Simulation summary

## CsTiBr3 (P6_3/mmc, hexagonal)
revPBE results
net magnetization: 0.30 Bohr magnetons per atom

## CsTlCl3 (Fm-3m)
vdW-DF2 results
V/N: 38.2 A^3/atom

## SrCd2S3 (Cmmm, orthorhombic)
LAK results
remark: doubtful: it includes the strain energy of another functional's geometry
formation energy: -1.10 eV atom⁻¹

## Fe4Ni (R-3m, rhombohedral)
SevenNet-0 (machine-learned potential) results
V/N: 11.1 A^3/atom

## Sb2Te3 (C2/c, monoclinic), at 2 gigapascals
DFT (LDA) results
remark: doubtful: it includes the strain energy of another functional's geometry
enthalpy relative to the R-3m phase: 87.19 meV atom⁻¹

## ZnCdGeSiO6 (R3, rhombohedral), ε_[0001] = +1%, uniaxial
DFT-r2SCAN results
V/N: 10.3 A^3/atom

## TaMoCo6 (P4/mmm, tetragonal)
DFT-r2SCAN results
remark: doubtful: it includes the strain energy of another functional's geometry
formation energy: 0.05 eV atom⁻¹

## NaLiSO (P3m1, trigonal)
r2SCAN0 results
calculated energy gap: 2.40 eV

## Co3NiGeSi3 (R3, rhombohedral), +1% isotropic strain within the (0001) plane
revTPSS results
N(E) within ~0.2 eV of EF: 0.390 states/eV per atom

## Co10NiCu (P3m1, trigonal)
DFT (LDA) results
remark: doubtful: it includes the strain energy of another functional's geometry
formation energy: 0.06 eV atom⁻¹

## SnO2 (P6_3mc, hexagonal)
PBE+D3 results
V/N: 13.1 A^3/atom
measured: SnO2 (P42/mnm): volume 11.91 Å³/atom (diffraction)

## WMo3S6Se2 (Pmm2, orthorhombic), sheared by +1.2% between the [100] and [001] axes
HSE06@PBE results
calculated energy gap: 1.35 eV

## HfSi3C4 (R3m)
PET-OMAD-S+D3(BJ) (machine-learned potential) results
V/N: 11.4 A^3/atom

## W6Mo (Fmmm, orthorhombic)
DFT-PBEsol results
longest W–X distance (X = first-shell neighbor): 2.736 Å

## ZrMoSiGe (Pmmm, orthorhombic), at 12 gigapascals
DFT-PBE results
N(E) within ~0.2 eV of EF: 0.535 states/eV per atom
average vF: 5.588 10⁵ m/s

## L12 Pt3Sn, at 2 gigapascals
DFT-PBEsol results
V/N: 16.0 A^3/atom
measured: Pt3Sn (Pm-3m) at ambient pressure: volume 16.00 Å³/atom (diffraction)

## Ba2BiTaO6 (R-3), +1% uniaxial strain along [1-100]
DFT-PBE results
remark: doubtful: the cells may differ in a second way, such as a distortion that only some of them made, so their differences needn't come from the stated change
lattice parameter c: 14.86 Å
density: 7.817 g cm⁻³
average nearest-neighbor distance ⟨dNN⟩: 2.190 Å
shortest bond length from Bi to its first coordination sphere: 2.369 Å
longest Bi–X distance (X = first-shell neighbor): 2.375 Å
strain averaged over the two transverse directions: -0.406 %

## wurtzite CdSe (P6_3mc, hexagonal), sheared by +0.75% between the [11-20] and [1-100] axes
PET-OMat-S (machine-learned potential) results
remark: without LO-TO splitting
highest Γ-point phonon frequency: 174 cm-1

## Cu2Al2Se3Te (C2, monoclinic), ε_[100] = +1.6%, uniaxial
TASK results
calculated direct gap Eg,dir: 1.909 eV

## ordered Hf0.75Zr0.25O2 (P1, triclinic), P1 atomic arrangement with 41% mixed pairs
MACE-MPA-0 (machine-learned potential) results
formation energy: -3.68 eV atom⁻¹

## NiBrI (R3m)
MACE-MPA-0+D3(BJ) (machine-learned potential) results
shear modulus (VRH average): 12.06 GPa
VRH Young's modulus: 30.71 GPa
elastic stiffness coefficient c11: 67.79 GPa
elastic stiffness coefficient c12: 26.43 GPa
elastic stiffness coefficient c13: 4.75 GPa
elastic stiffness coefficient c33: 26.45 GPa

## SnIn2Se4, 2D sheet
DFT-PBE results
calculated energy gap: 0.00 eV

## HfSiC2 (P6_3mc, hexagonal)
HSE06@PBE results
calculated direct gap Eg,dir: 1.794 eV

## Sb2S3 (C2/m, monoclinic)
PBE+D3(BJ) results
V/N: 23.8 A^3/atom
measured: Sb2S3 (Pnma): volume 24.33 Å³/atom (225 K, diffraction)